Computed values

Formula; Space group; Case; Theory; Remark; Result; experiment
Pb7C3; Imm2; -; DFT (r2SCAN); -; calculated band gap Eg 0.00 eV; -
Li2TeBr4I2; I4/m; -; DFT-PBEsol; -; lowest Γ-point phonon frequency excluding acoustic modes (imaginary reported as negative) -29.71 cm⁻¹; -
Mo4V; R-3m; -; hybrid DFT (HSE06); -; ΔEf -0.10 eV per atom; -
Al8CoTi2; P4/mmm; -; DFT-PBEsol; -; "stiffness matrix element C33 222.2 GPa; stiffness matrix element C44 78.90 GPa; Voigt-Reuss-Hill Poisson ratio ν_VRH 0.229; polycrystalline longitudinal elastic wave velocity vl 7.720 km s⁻¹; polycrystalline shear wave velocity 4.576 km s⁻¹; Debye temperature from elastic constants 609.9 K"; -
VTaN2; P31m; -; SevenNet-0 (machine-learned potential); -; ΔEf -0.85 eV per atom; -
Hf4InC2As; P-6m2; -; MACE-MPA-0 (machine-learned potential); -; "G_Hill 85.12 GPa; E_VRH 213.9 GPa; stiffness matrix element C11 249.8 GPa; stiffness matrix element C12 93.30 GPa; stiffness matrix element C13 95.21 GPa; stiffness matrix element C33 249.6 GPa"; -
Ni2ReCa2; C2/m; -; DFT (LDA); -; calculated band gap Eg 0.00 eV; -
Al2NbW5; P-4m2; -; WC; -; density of states within about 0.2 eV of the Fermi energy 0.300 states/eV per atom; -
zircon-type hafnium(IV) silicate; -; -2% uniaxial strain along [110]; DFT (r2SCAN); without LO-TO splitting; ω_max(Γ) 1031 cm⁻¹; unstrained HfSiO4 (I41/amd): highest zone-centre phonon = 1018 cm⁻¹ (Raman spectroscopy)
cubic AlLiK2H6; -; +1.6% biaxial strain in the (001) plane, other dimensions held; HSEsol; -; calculated min. direct gap 3.724 eV; -
NbTa2W3; P4/mmm; -; PET-MAD-S 1.6 (machine-learned potential); -; "stiffness matrix element C44 63.86 GPa; Voigt-Reuss-Hill Poisson ratio ν_VRH 0.351; polycrystalline longitudinal elastic wave velocity vl 3.933 km s⁻¹; polycrystalline shear wave velocity 1.883 km s⁻¹; Debye temperature from elastic constants 245.6 K"; -
Tc2CaO8; P-3m1; -; HSE06+D3; doubtful: it relaxed to a cell whose proportions differ from the given one's by over 8%; calculated min. direct gap 5.052 eV; -